| Compound | Symmetry | Method | Compression modulus [GPa] | observed |
|---|---|---|---|---|
| Sr3CdS4 | Pmmm, #47 | r²SCAN | 57 | - |
| TiTa2B4 | Immm, #71 | r²SCAN | 286 | - |
| MnP-type zirconium monotelluride | - | r2SCAN+rVV10 | 95 | - |
| HP-bismuth(III) oxide | - | r2SCAN+rVV10 | 52 | bulk modulus = 32.8 GPa (equation of state from high-pressure diffraction) |